Computed values

When rock-salt LuBi in Fm-3m is calculated with PBEsol, the formation energy from the elements is -0.8 eV atom⁻¹.

When ordered Hf0.5Ti0.5SSe in Pm, monoclinic is calculated with r2SCAN+rVV10 (remark: doubtful: it includes the strain energy of another functional's geometry), the formation energy from the elements is -1.6 eV atom⁻¹.

When ordered LiTa0.5Nb0.5O3 in R-3, rhombohedral is calculated with revPBE (remark: doubtful: it includes the strain energy of another functional's geometry), the formation energy from the elements is -2.6 eV atom⁻¹.

We ran r2SCAN on In12P6As3BiSb2 in P1, triclinic (remark: doubtful: it includes the strain energy of another functional's geometry) and found that its formation energy from the elements is -0.3 eV atom⁻¹.

We ran revPBE on GaAlS3 in C2/m, monoclinic (remark: doubtful: it includes the strain energy of another functional's geometry) and found that its formation energy from the elements is -0.7 eV atom⁻¹.

When SnSi2CGe2 in I-4m2, tetragonal is calculated with PBEsol, the formation energy from the elements is 0.4 eV atom⁻¹.

When geikielite (MgTiO3) in R-3 is calculated with SevenNet-0 (machine-learned potential), the formation energy from the elements is -3.0 eV atom⁻¹. Experimentally, it has a formation enthalpy of -1572.6 kJ/mol, or -3.2597 eV/atom (298.15 K, solution calorimetry).

We ran PBEsol on Rb2KB2Ta3O12 in Amm2, orthorhombic and found that its formation energy from the elements is -2.7 eV atom⁻¹.

We ran PET-MAD-S 1.6 (machine-learned potential) on HfSeTe in P3m1, trigonal (remark: doubtful: it includes the strain energy of another functional's geometry) and found that its formation energy from the elements is -1.2 eV atom⁻¹.

We ran r2SCAN on CoPt2Si6 in Immm, orthorhombic (remark: doubtful: it includes the strain energy of another functional's geometry) and found that its formation energy from the elements is -0.5 eV atom⁻¹.

We ran optB88-vdW on NbMo3Se8 in Pmm2, orthorhombic (remark: doubtful: it includes the strain energy of another functional's geometry) and found that its formation energy from the elements is -0.7 eV atom⁻¹.

When Au5CuSn6 in P-3m1, trigonal is calculated with PBEsol, the formation energy from the elements is -0.2 eV atom⁻¹.

We ran PET-OMat-S (machine-learned potential) on NiIrSi2 in Pmn21 and found that its formation energy from the elements is -0.6 eV atom⁻¹.

When TaMoS4 in Pmmn, orthorhombic is calculated with PBE (remark: doubtful: it includes the strain energy of another functional's geometry), the formation energy from the elements is -0.9 eV atom⁻¹.

When LuZrPt3Au in Cm, monoclinic is calculated with PBEsol (remark: doubtful: it includes the strain energy of another functional's geometry), the formation energy from the elements is -0.9 eV atom⁻¹.

When tetradymite-type Sb2SeTe2 is calculated with PET-MAD-S 1.6+D3(BJ) (machine-learned potential), the formation energy from the elements is -0.2 eV atom⁻¹.

We ran PET-OMat-S (machine-learned potential) on CrIrCoPb in F-43m and found that its formation energy from the elements is 0.4 eV atom⁻¹.

We ran PET-MAD-S 1.6 (machine-learned potential) on α-CsHF2 in I4/mcm and found that its formation energy from the elements is -2.4 eV atom⁻¹. Experiment gives CsHF2 (I4/mcm) a formation enthalpy of -923.9 kJ/mol (298.15 K, evaluated thermochemical table).

We ran LDA on ordered CdS0.5Se0.5 in P4/mmm, tetragonal and found that its formation energy from the elements is -0.5 eV atom⁻¹.

We ran r2SCAN on CsRbNaScF6 in F-43m, cubic (remark: doubtful: it includes the strain energy of another functional's geometry) and found that its formation energy from the elements is -3.6 eV atom⁻¹.

When a freestanding sheet of TiPt2TeSSe4 is calculated with PBE, the formation energy from the elements is -0.6 eV atom⁻¹.

When ordered InAl0.5Ga0.5O3 in R3, rhombohedral is calculated with LDA, the formation energy from the elements is -2.3 eV atom⁻¹.

When Ru2CuAl6 in C2/m, monoclinic is calculated with r2SCAN, the formation energy from the elements is -0.5 eV atom⁻¹.

We ran revTPSS on ordered Cd0.5Hg0.5Te in R3m, rhombohedral (remark: doubtful: it includes the strain energy of another functional's geometry) and found that its formation energy from the elements is -0.2 eV atom⁻¹.